{"compound": "orthorhombic Ga₂ZnO₄", "space_group": "Imma, no. 74", "method": "MACE-MPA-0 (machine-learned potential)", "Hill shear modulus [GPa]": 72.53, "Young's modulus E in the Hill approximation [GPa]": 190.9, "ν (Hill average)": 0.316, "longitudinal sound velocity vl (polycrystalline) [km/s]": 6.737, "speed of sound (shear waves, polycrystal) [km/s]": 3.493, "Debye temperature derived from elastic moduli [K]": 527.8, "measured": "Ga2ZnO4 (Fd-3m): Young's modulus = 227 GPa (polycrystal)"}
{"compound": "orthorhombic ordered Sn₀.₁Ge₀.₃Si₀.₆", "space_group": "Imm2, no. 44", "method": "GGA-PBEsol", "Hill shear modulus [GPa]": 48.90, "Young's modulus E in the Hill approximation [GPa]": 121.6, "ν (Hill average)": 0.243, "estimated Vickers hardness (empirical correlation) [GPa]": 7.384, "longitudinal sound velocity vl (polycrystalline) [km/s]": 6.151, "speed of sound (shear waves, polycrystal) [km/s]": 3.582}
{"compound": "rhombohedral Ag₃Cs₃Sb₂", "space_group": "R-3m, no. 166", "method": "PET-OMAD-S (machine-learned potential)", "Hill shear modulus [GPa]": 6.62, "Young's modulus E in the Hill approximation [GPa]": 17.68, "C11 [GPa]": 24.64, "C12 [GPa]": 13.06, "C13 [GPa]": 13.31, "C33 [GPa]": 34.42}
{"compound": "Ba2EuCaMg2", "space_group": "I4/mmm", "method": "MACE-MPA-0 (machine-learned potential)", "remark": "not the ground state", "Hill shear modulus [GPa]": 10.19, "Young's modulus E in the Hill approximation [GPa]": 25.22, "highest Gamma-point phonon wavenumber of the calculated cell [cm⁻¹]": 152.9, "ΔH_mix relative to Ba₃CaMg₂ (P4/mmm) and Eu₃CaMg₂ (P4/mmm) [meV atom⁻¹]": 13.90, "ν (Hill average)": 0.237, "longitudinal sound velocity vl (polycrystalline) [km/s]": 2.943}
{"compound": "hexagonal Nb₂Ta₃CN₄", "space_group": "P-6m2, no. 187", "method": "PET-OMat-S (machine-learned potential)", "Hill shear modulus [GPa]": 200.7, "Young's modulus E in the Hill approximation [GPa]": 498.5, "C11 [GPa]": 583.9, "C12 [GPa]": 180.6, "C13 [GPa]": 159.2, "C33 [GPa]": 740.1}
{"compound": "trigonal In₄Al₂PBi₅", "space_group": "P3m1, no. 156", "method": "PET-OMAD-S (machine-learned potential)", "Hill shear modulus [GPa]": 14.53, "Young's modulus E in the Hill approximation [GPa]": 38.78, "C11 [GPa]": 54.95, "C12 [GPa]": 31.74, "C13 [GPa]": 26.06, "C33 [GPa]": 76.13}
{"compound": "orthorhombic ordered Ga₀.₅Al₀.₅S", "space_group": "Pnma, no. 62", "method": "PET-OMat-S (machine-learned potential)", "Hill shear modulus [GPa]": 17.77, "Young's modulus E in the Hill approximation [GPa]": 41.92, "ν (Hill average)": 0.180, "longitudinal sound velocity vl (polycrystalline) [km/s]": 3.900, "speed of sound (shear waves, polycrystal) [km/s]": 2.437, "Debye temperature derived from elastic moduli [K]": 283.9}
{"compound": "Sr2ScO3H", "space_group": "I4mm", "method": "GGA-PBEsol", "Hill shear modulus [GPa]": 53.88, "Young's modulus E in the Hill approximation [GPa]": 136.6, "C11 [GPa]": 185.6, "C12 [GPa]": 60.79, "C13 [GPa]": 55.27}
{"compound": "orthorhombic MoTiSi₄C₆", "space_group": "Pmm2, no. 25", "method": "MACE-MPA-0 (machine-learned potential)", "Hill shear modulus [GPa]": 84.28, "Young's modulus E in the Hill approximation [GPa]": 219.8, "ν (Hill average)": 0.304, "longitudinal sound velocity vl (polycrystalline) [km/s]": 8.607, "speed of sound (shear waves, polycrystal) [km/s]": 4.568, "Debye temperature derived from elastic moduli [K]": 678.4}
{"compound": "cubic Pd₇V", "space_group": "Fm-3m, no. 225", "method": "PET-OMat-S (machine-learned potential)", "Hill shear modulus [GPa]": 67.55, "Young's modulus E in the Hill approximation [GPa]": 181.2, "C11 [GPa]": 241.3, "C12 [GPa]": 165.3, "C44 [GPa]": 99.23, "ν (Hill average)": 0.342}
{"compound": "Mg2ZnCd3Se3Te3", "space_group": "Cm", "method": "PET-MAD-S 1.6 (machine-learned potential)", "Hill shear modulus [GPa]": 16.89, "Young's modulus E in the Hill approximation [GPa]": 44.74, "highest Gamma-point phonon wavenumber of the calculated cell [cm⁻¹]": 255.8, "ΔH_mix relative to MgCdSeTe (R3m) and ZnCdSeTe (R3m) [meV atom⁻¹]": 1.608, "ν (Hill average)": 0.325, "longitudinal sound velocity vl (polycrystalline) [km/s]": 3.631}
{"compound": "YAgTe2", "space_group": "C2/m", "method": "PET-OMAD-S (machine-learned potential)", "Hill shear modulus [GPa]": 21.51, "Young's modulus E in the Hill approximation [GPa]": 56.84, "ν (Hill average)": 0.321, "longitudinal sound velocity vl (polycrystalline) [km/s]": 3.450, "speed of sound (shear waves, polycrystal) [km/s]": 1.771, "Debye temperature derived from elastic moduli [K]": 196.0}
{"compound": "orthorhombic W₃NbSi₈", "space_group": "Pmmm, no. 47", "method": "MACE-MPA-0 (machine-learned potential)", "Hill shear modulus [GPa]": 179.9, "Young's modulus E in the Hill approximation [GPa]": 442.9, "ν (Hill average)": 0.231, "longitudinal sound velocity vl (polycrystalline) [km/s]": 7.669, "speed of sound (shear waves, polycrystal) [km/s]": 4.534, "Debye temperature derived from elastic moduli [K]": 624.3}
{"compound": "tetragonal Al₃CoNiPt", "space_group": "P4mm, no. 99", "method": "MACE-MPA-0 (machine-learned potential)", "Hill shear modulus [GPa]": 61.33, "Young's modulus E in the Hill approximation [GPa]": 165.9, "C11 [GPa]": 244.3, "C12 [GPa]": 149.6, "C13 [GPa]": 173.7, "C33 [GPa]": 207.5}
{"compound": "tetragonal Lu₃Ba", "space_group": "P4/mmm, no. 123", "method": "PET-MAD-S 1.6 (machine-learned potential)", "Hill shear modulus [GPa]": 13.99, "Young's modulus E in the Hill approximation [GPa]": 36.34, "C11 [GPa]": 55.65, "C12 [GPa]": 3.58, "C13 [GPa]": 28.56, "C33 [GPa]": 43.36}
{"compound": "monoclinic ordered Sb₂STe₀.₅Se₁.₅", "space_group": "Pm, no. 6", "method": "PET-MAD-S 1.6+D3(BJ) (machine-learned potential)", "Hill shear modulus [GPa]": 15.01, "Young's modulus E in the Hill approximation [GPa]": 36.96, "highest Gamma-point phonon wavenumber of the calculated cell [cm⁻¹]": 235.9, "ΔH_mix relative to Sb₂STe₂ (R-3m) and Sb₂SSe₂ (R-3m) [meV atom⁻¹]": 1.876, "ν (Hill average)": 0.231}
{"compound": "Cu2FeSiS4", "space_group": "I-42m", "method": "SevenNet-l3i5 (machine-learned potential)", "remark": "not the ground state", "Hill shear modulus [GPa]": 27.15, "Young's modulus E in the Hill approximation [GPa]": 73.21, "C11 [GPa]": 100.7, "C12 [GPa]": 68.66, "C13 [GPa]": 69.52, "C33 [GPa]": 106.7}
{"compound": "tetragonal Cu₂PdCoN", "space_group": "P4/mmm, no. 123", "method": "MACE-MPA-0 (machine-learned potential)", "Hill shear modulus [GPa]": 54.32, "Young's modulus E in the Hill approximation [GPa]": 144.5, "C11 [GPa]": 208.4, "C12 [GPa]": 78.10, "C13 [GPa]": 116.8, "C33 [GPa]": 266.1}
{"compound": "monoclinic Ti₃Ta₅C₄", "space_group": "Cm, no. 8", "method": "MACE-MPA-0 (machine-learned potential)", "remark": "doubtful: the cell is unstable against strain in DFT", "Hill shear modulus [GPa]": 90.53, "Young's modulus E in the Hill approximation [GPa]": 238.8, "ν (Hill average)": 0.319, "longitudinal sound velocity vl (polycrystalline) [km/s]": 5.518, "speed of sound (shear waves, polycrystal) [km/s]": 2.845, "Debye temperature derived from elastic moduli [K]": 397.7}
{"compound": "trigonal GaKPH", "space_group": "P3m1, no. 156", "method": "GGA-PBEsol", "Hill shear modulus [GPa]": 26.41, "Young's modulus E in the Hill approximation [GPa]": 64.66, "C11 [GPa]": 106.7, "C12 [GPa]": 28.72, "C13 [GPa]": 19.80}
{"compound": "Sc2InAlN4", "space_group": "P3m1", "method": "PET-OMAD-S (machine-learned potential)", "Hill shear modulus [GPa]": 46.42, "Young's modulus E in the Hill approximation [GPa]": 125.9, "C11 [GPa]": 226.4, "C12 [GPa]": 117.0, "C13 [GPa]": 121.2, "C33 [GPa]": 158.5}
{"compound": "Ca2OTe", "space_group": "P4/nmm", "method": "GGA-PBEsol", "Hill shear modulus [GPa]": 20.59, "Young's modulus E in the Hill approximation [GPa]": 55.12, "C11 [GPa]": 86.82, "C12 [GPa]": 81.37, "C13 [GPa]": 19.29}
{"compound": "rhombohedral ordered HgSe₀.₇₅Te₀.₂₅", "space_group": "R3m, no. 160", "method": "GGA-PBEsol", "Hill shear modulus [GPa]": 13.88, "Young's modulus E in the Hill approximation [GPa]": 38.00, "C11 [GPa]": 71.80, "C12 [GPa]": 38.81, "C13 [GPa]": 34.19, "C33 [GPa]": 77.85}
{"compound": "trigonal ZnHg₂Mg₃Te₆", "space_group": "P3m1, no. 156", "method": "GGA-PBEsol", "Hill shear modulus [GPa]": 13.44, "Young's modulus E in the Hill approximation [GPa]": 36.23, "C11 [GPa]": 61.37, "C12 [GPa]": 30.56, "C13 [GPa]": 26.96}